Ag₃In₂Sn (P4/mmm), ε_[100] = +2.25%, uniaxial by r2SCAN → N(E) within ~0.2 eV of EF 0.351 states/eV per atom, longitudinal stress in uniaxial tension (+) or compression (−) 0.949 GPa
HfSi₃C₂Ge₂ (P3m1) by PET-MAD-S 1.6 (machine-learned potential) → single-crystal elastic constant C44 56.26 GPa
InBN₂ (R3m) by LDA → volume 10.2 Å^3/atom
Pb4SSe3 (Pmmm) by PBE → bulk modulus B0 48 GPa
Ti₃VSi₈ (Amm2) by LDA → heat of formation -0.60 eV per atom
Li4BaN2 (I41/amd) by PET-MAD-S 1.6 (machine-learned potential) → volume 14.8 Å^3/atom
cubic CsO₄Cl, ε_[110] = -1%, uniaxial by LDA → volume 18.4 Å^3/atom [experiment: unstrained CsO4Cl (F-43m): volume = 21.01 Å³/atom (diffraction)]
lithium arsenide (P6₃/mmc) by HSE06@PBE → calculated smallest direct gap 2.571 eV
AuCoSn8 (C222) by PBE → heat of formation -0.01 eV per atom
Pt₃NiAl₄ (R3), (0001)-plane biaxial strain: -2.4% by PBEsol → volume 13.6 Å^3/atom
scheelite-type KO₄I by HSE06@PBE → calculated smallest direct gap 4.113 eV
Al4AsSb3 (Cm), at 0.5 GPa by PET-OMat-S (machine-learned potential) → volume 28.2 Å^3/atom